DFT results

[DFT-PBEsol] rhombohedral TiCr3O6 (R3), uniaxial strain ∥ [1-100]: +1%: computed electronic band gap = 0.00 eV
[r2SCAN+rVV10] CdH2O2 (P-3m1), +4.5% uniaxial strain along [11-20]: hole eff. mass (directional harmonic avg.) = 1.149 m₀, E_strain = 4.957 meV/atom, axial stress under uniaxial loading (tensile positive) = 3.827 GPa
[DFT (LDA)] cubic MgZnGa4O8 (F-43m) (remark: doubtful: it includes the strain energy of another functional's geometry): heat of formation = -2.41 eV atom⁻¹
[DFT-r2SCAN] cubic TiGeO4 (F-43m): average volume per atom = 23.0 Å^3/atom
[DFT-HSE06] orthorhombic ordered Hf0.75Ti0.25O2 (Cmmm) (remark: doubtful: it includes the strain energy of another functional's geometry): energy per atom referenced to the Immm atomic arrangement = -0.939 meV/atom
[DFT-PBE] rhombohedral EuCO3 (europium(II) carbonate) (R3m), at p = 12 GPa: volumetric strain = -16.73 %
[DFT-PBEsol] orthorhombic PbTiCSn (Pmm2): density of electronic states g(E) within roughly 0.2 eV on either side of the Fermi level = 0.598 states/eV per atom
[DFT-PBE] CsAgO (I4/mmm), started as I-4m2: calculated density = 4.991 g/cc, mean nearest-neighbor separation = 2.393 angstrom, length of lattice vector a = 10.42 angstrom, length of lattice vector c = 6.298 angstrom, shortest Ag nearest-neighbor distance = 2.071 angstrom [lab value: a = 10.243, c = 6.168 Å (diffraction); CsAgO (KAgO type, I-4): density = 5.1 g/cm³ (directly measured density)]